Simulation summary

Q: What does PBE give for TiPdGe (space group P-62m) (under biaxial strain of -1.5% in the (0001) plane)?
A: The computed electronic band gap is 0.00 eV.

Task: estimate the PBE result for LiH (space group Fm-3m) (-2% uniaxial strain along [111]).
Answer: computed electronic band gap 2.97 eV

Task: estimate the r2SCAN+rVV10 result for PdAu2CdZn4 (space group R-3m).
Answer: computed electronic band gap 0.00 eV

Task: estimate the PBEsol result for LaTi2TaO8 (space group I-4m2) (using the LaSi2TaO8 cell parameters).
Answer: computed electronic band gap 2.76 eV

Q: What does PBE0 give for CsCl-type cesium bromide (space group Pm-3m)?
A: The computed electronic band gap is 6.59 eV.
Measurements on it find a band gap of 7.3 eV.

Task: estimate the PBE0@PBE result for Zn8S2Se3Te3 (space group Pm) (-4.5% equibiaxial strain in (001), other strain components zero).
Answer: computed electronic band gap 2.02 eV

Q: What does HSE06@PBE give for In2PAs (space group P3m1) (-0.5% uniaxial deformation along [0001])?
A: The computed electronic band gap is 0.82 eV.

Q: What does PBE give for zirconium titanate (space group P-4m2)?
A: The computed electronic band gap is 2.37 eV.
Measurements on ZrTiO4 (alloy, Pbcn) find a band gap of 3.65 eV (diffuse reflectance at room temperature).

Task: estimate the rev-vdW-DF2 result for NbReS2Se2 (space group P-6m2) (-1% uniaxial strain along [1-100]).
Answer: computed electronic band gap 0.00 eV

Task: estimate the r2SCAN result for CaCu2O2 (space group I4_1/amd) (+1.6% uniaxial deformation along [110]).
Answer: computed electronic band gap 1.72 eV

Q: What does rev-vdW-DF2 give for AlBP2 (space group C2/m) (+1% uniaxial deformation along [010])?
A: The computed electronic band gap is 0.00 eV.

Task: estimate the PBEsol result for SiGe (space group Cm) (-3% equibiaxial strain in (010), other strain components zero) (remark: doubtful: the gap is so narrow that the bands may be crossed or inverted).
Answer: computed electronic band gap 0.04 eV
When Si0.5Ge0.5 (alloy, amorphous) is measured, the optical gap is 1.43 eV (film, hydrogenated a-Si,Ge:H, about 50 at.% Ge, magnetron sputtered, Tauc plot).

Task: estimate the PBE result for CO2 (space group P6222).
Answer: computed electronic band gap 6.04 eV

Task: estimate the HSE06@PBE result for Ga2SeS (space group P3m1) (-4.5% biaxial strain in the (0001) plane).
Answer: computed electronic band gap 2.19 eV

Task: estimate the PBEsol+D3 result for Zn4SeTe3 (space group R3m) (-0.75% uniaxial strain along [0001]).
Answer: computed electronic band gap 0.74 eV

Q: What does HSE06@PBE give for B1 silver bromide (1.5 GPa)?
A: The computed electronic band gap is 1.94 eV.
Experiment gives AgBr (rock-salt, Fm-3m) at ambient pressure a band gap of 2.7 eV.

Task: estimate the PBEsol result for VGe3 (space group Pm-3n) (+1.6% uniaxial strain along [111]).
Answer: computed electronic band gap 0.00 eV

Q: What does HSE06 give for PZT 50/50 (space group P4/mmm) (2.5 GPa)?
A: The computed electronic band gap is 2.88 eV.

Task: estimate the HSE06@PBE result for RbNaHI (space group P4mm) (+1% uniaxial deformation along [001]).
Answer: computed electronic band gap 4.27 eV

Q: What does HSE06@PBE give for Cd2MgS3 (space group P3m1)?
A: The computed electronic band gap is 2.54 eV.

Task: estimate the PBE result for NbTiN2 (space group P-6).
Answer: computed electronic band gap 0.00 eV

Q: What does TPSS give for Mo3W5N8 (space group C2/m) (-1.2% uniaxial deformation along [001])?
A: The computed electronic band gap is 0.00 eV.

Task: estimate the LDA result for K2MnCoF6 (space group P4/mmm) (+2.4% uniaxial strain along [100]) (remark: not the ground state).
Answer: computed electronic band gap 0.00 eV

Q: What does r2SCAN give for titanium monosilicide (space group Cmmm) (under biaxial strain of +3% in the (001) plane)?
A: The computed electronic band gap is 0.00 eV.
Measurements on unstrained TiSi (Pnma) find a band gap of 0 eV (metallic, no gap).

Task: estimate the PBE result for Cs2Zn3GeAs4 (space group C222).
Answer: computed electronic band gap 0.00 eV

Task: estimate the HSE06 result for 4H-tin disulfide (under biaxial strain of +0.8% in the (0001) plane).
Answer: computed electronic band gap 1.88 eV
When unstrained SnS2 (4-layer polytype, P63mc) is measured, the band gap is 2.22 eV (optical absorption).

Q: What does PBEsol+D3(BJ) give for InGaN2 (space group Pna2_1)?
A: The computed electronic band gap is 0.51 eV.
When In0.5Ga0.5N (alloy, wurtzite, P63mc) is measured, the band gap is 1.75 eV (film, 295 K, optical absorption).

Q: What does r2SCAN give for ZrTi3Si4 (space group Pm)?
A: The computed electronic band gap is 0.00 eV.

Q: What does PBE give for Ga2AlAs3 (space group Imm2)?
A: The computed electronic band gap is 0.67 eV.

Task: estimate the GW (G0W0@PBE) result for HfSnO4 (space group Cmmm) (-1% biaxial strain in the (001) plane).
Answer: computed electronic band gap 4.05 eV

Q: What does rVV10 give for Sb4SeTe5 (space group Cm) (8 GPa)?
A: The computed electronic band gap is 0.00 eV.

Q: What does PBEsol+D3(BJ) give for GaAl2N3 (space group Cmc21)?
A: The computed electronic band gap is 3.42 eV.
Experiment gives GaAl2N3 (alloy, P63mc) a band gap of 4.87 eV (film, optical transmittance and reflectance).